Calculated properties

1. tetragonal ZnMgGeSe4 [I-4, no. 82]: PBEsol K0 33 GPa
2. orthorhombic Hg2Mg2STe3 [Pmm2, no. 25]: r2SCAN+D4+SOC atomic volume 31.2 Å³ per atom
3. Hf2Zr3Zn [P4/mmm]: rVV10 atomic volume 21.9 Å³ per atom
4. Cs2HgClBr3 [Immm], -0.5% biaxial strain in the (100) plane: PET-OMAD-S (machine-learned potential) atomic volume 37.0 Å³ per atom
5. tetragonal ordered PbSe0.5S0.5 [P4mm, no. 99]: rev-vdW-DF2 atomic volume 28.8 Å³ per atom
6. WAlO4 [C2/m]: HSE06 a 9.097 angstrom, b lattice parameter 5.707 angstrom, lattice parameter c 4.552 angstrom, theoretical density 7.730 g/cm³, nearest-neighbor distance averaged over all atoms 1.897 angstrom, interaxial angle β in the conventional cell 92.38 ° [experiment: a = 9.069, b = 5.705, c = 4.541 Å (X-ray diffraction, on the paper's own axes), density = 7.69 g/cm³ (single crystal)]
7. tetragonal ordered AgGe0.5Sn0.5 [P4/mmm, no. 123]: LDA atomic volume 18.6 Å³ per atom
8. tetragonal CaBaSbF [P4/nmm, no. 129], keeping the BaCaAsF lattice: r2SCAN lowest zone-center optical phonon frequency (negative if imaginary) 65.90 1/cm